DFT results

Within r²SCAN+D3(BJ)-ATM, C$_{6}$H$_{6}$O$_{4}$ (space group P2$_{1}$, monoclinic) (under an applied pressure of 1 GPa) is found to have an electron effective mass of 2.17 mₑ. Within BEEF-vdW, PbCd$_{5}$S$_{4}$Se$_{2}$ (space group P3m1, trigonal) is found to have an electron effective mass of 0.18 mₑ. Within MACE-MPA-0 (machine-learned potential), ScSe$_{4}$ (space group P4/mcc, tetragonal) is found to have a shear modulus (VRH average) of 15.40 GPa, a Young's modulus (Voigt–Reuss–Hill average) of 39.53 GPa, a C11 of 63.33 GPa, a C12 of 40.62 GPa, a C13 of 5.59 GPa and a C33 of 54.34 GPa. Pb6SSeTe4 (space group Cm, No. 8) (-3% biaxial strain parallel to (100)) was studied in AM05, where its computed E$_{g}$ equals 0.56 eV. Zr$_{2}$Ag$_{2}$Ga$_{3}$Sn (space group Fmmm, orthorhombic) was studied in DFT-LDA (remark: doubtful: it includes the strain energy of another functional's geometry), where its heat of formation equals -0.40 eV per atom. Hf4NbN4 (space group I4/m) was studied in HSE, where its mean atomic volume equals 12.5 Å3/atom. MgAs$_{4}$O$_{8}$ (space group P$\bar{1}$, triclinic) was studied in HSE (remark: doubtful: a label or description may not fit the structure that was computed), where its density equals 3.761 g/cm^3 and its c-axis length equals 7.462 Å. C$_{12}$H$_{18}$Cd$_{2}$Cl$_{4}$N$_{6}$Te$_{2}$ (space group P$\bar{1}$, triclinic) was studied in DFT-LDA (remark: doubtful: it includes the strain energy of another functional's geometry), where its heat of formation equals -0.27 eV per atom. Within HSE, Mg$_{2}$PdO$_{4}$ (space group Cmmm, orthorhombic) is found to have an a of 5.956 Å, a b-axis lattice constant of 8.470 Å, a c-axis length of 2.992 Å, a density of 4.819 g/cm^3 and a mean nearest-neighbour distance of 2.024 Å. Experiment gives unstrained Ni3Se4 (C2/m) a band gap of 0 eV (metallic, no gap). Ni3Se4 (space group Fd-3m) (+1.5% biaxial strain in the (001) plane) was studied in HSE, where its computed E$_{g}$ equals 0.00 eV. Cr$_{5}$Mo$_{4}$Fe (space group P4/mmm, tetragonal) was studied in r²SCAN (remark: doubtful), where its net magnetic moment μ equals 0.42 Bohr magnetons per atom. ZnIn$_{4}$Sb$_{4}$S (space group R3m, rhombohedral) was studied in HSE, where its computed minimum direct band gap equals 0.242 eV. MoPtAu (space group Cmmm) (on the lattice of MoPdPt) was studied in DFT-LDA, where its electronic density of states near the Fermi level (within about 0.2 eV) equals 0.696 states/eV per atom. Within r²SCAN, Zr$_{3}$CrAl$_{3}$Si$_{2}$ (space group P$\bar{6}$2m, hexagonal) is found to have a net magnetic moment μ of 0.16 Bohr magnetons per atom. TiMo$_{2}$Se$_{6}$ (space group P3m1, trigonal) (+3.6% shear, axes [1$\bar{1}$00] and [11$\bar{2}$0]) was studied in v2-sregTM, where its computed E$_{g}$ equals 0.00 eV. As measured, Al2TiO5 (Cmcm) has a formation enthalpy of -2625.5 kJ/mol (298 K). Within HSE, aluminum titanate (space group Pnnm, orthorhombic) is found to have a heat of formation of -3.13 eV per atom.